{"compound": "As8P8Te4", "space_group": "P-1, no. 2", "method": "DFT (r2SCAN)", "formation energy [eV per atom]": 0.02}
{"compound": "Li2CuP", "space_group": "P63/mmc", "method": "DFT (PBE)", "volume [Å³ per atom]": 13.6, "experiment": "volume 13.67 Å³/atom (150 K, diffraction)"}
{"compound": "Na3Mn2NiP3", "space_group": "P4/nmm", "method": "DFT (r2SCAN)", "formation energy [eV per atom]": -0.64}
{"compound": "CsHgCl3", "space_group": "I4/mcm, no. 140", "method": "DFT (r2SCAN)", "volume [Å³ per atom]": 31.4, "experiment": "CsHgCl3 (P21/c): volume 31.11 Å³/atom (diffraction)"}
{"compound": "BaSrI4", "space_group": "Pca21, no. 29", "method": "HSEsol", "magnetic moment [μB per atom]": 0.00}
{"compound": "BeWCl5", "space_group": "C2/m, no. 12", "method": "r2SCAN+U+rVV10", "density [g/cm³]": 3.27, "energy above competing phases [meV/atom]": 34}
{"compound": "CsNaO", "space_group": "P4/nmm, no. 129", "method": "DFT (PBE)", "volume [Å³ per atom]": 24.5}
{"compound": "Th(SO4)(TeO3)", "space_group": "P21/c, no. 14", "method": "hybrid DFT (HSE06)", "computed band gap [eV]": 5.54}
{"compound": "LaSiP3", "space_group": "P1, no. 1", "method": "DFT (r2SCAN)", "magnetic moment [μB per atom]": 0.00}
{"compound": "PbSeS6", "space_group": "C2, no. 5", "method": "DFT (PBE)", "computed least direct gap [eV]": 1.78}
{"compound": "ReON", "space_group": "R3m, no. 160", "method": "DFT (PBE)", "formation energy [eV per atom]": -0.51}
{"compound": "K3Si3B11", "space_group": "Cm, no. 8", "method": "r2SCAN+rVV10", "density [g/cm³]": 2.46, "cohesive energy [eV/atom]": 5.14}
{"compound": "LaAuTe", "space_group": "P-62m, no. 189", "method": "DFT (PBE)", "magnetic moment [μB per atom]": 0.00}
{"compound": "Cs3NiO3", "space_group": "Amm2, no. 38", "method": "PBE0", "computed band gap [eV]": 3.50}
{"compound": "sodium tetrafluoroscandate", "space_group": "P3, no. 143", "method": "hybrid DFT (HSE06)", "computed band gap [eV]": 8.59}
{"compound": "K3SI", "space_group": "Pm-3m, no. 221", "method": "r2SCAN+rVV10", "volume [Å³ per atom]": 41.9}
{"compound": "Li2BiO3", "space_group": "C2, no. 5", "method": "DFT (r2SCAN)", "formation energy [eV per atom]": -1.60}
{"compound": "BaEr2CoO5", "space_group": "Immm", "method": "r2SCAN+U", "formation energy [eV per atom]": -3.19}
{"compound": "A15 V3Ga", "space_group": "Pm-3n", "method": "DFT (PBE)", "magnetic moment [μB per atom]": 0.18}
{"compound": "Ta2VO6", "space_group": "P42/mnm, no. 136", "method": "r2SCAN+U", "largest atomic moment [μB]": 2.15, "magnetisation [T]": 0.00, "lead of parallel spins over the best other order [meV per magnetic atom]": -10}
{"compound": "Cs5V2As4", "space_group": "I222, no. 23", "method": "r2SCAN+rVV10", "remark": "the magnetic order is undecided", "magnetic moment [μB per atom]": 0.27}
{"compound": "cubic barium zirconium oxide", "space_group": "Pm-3m, no. 221", "method": "an optimally tuned hybrid (PBE-based)", "tuned share of exact exchange at short range [%]": 24.0, "spread of the Wannier function that it's tuned on [Å²]": 1.68}
{"compound": "Cr3VS4", "space_group": "P-1, no. 2", "method": "DFT (r2SCAN)", "magnetic moment [μB per atom]": 0.00}
{"compound": "La2CuTcO6", "space_group": "P21/c, no. 14", "method": "DFT (r2SCAN)", "density [g/cm³]": 7.05, "energy above competing phases [meV/atom]": 14, "cohesive energy [eV/atom]": 6.08}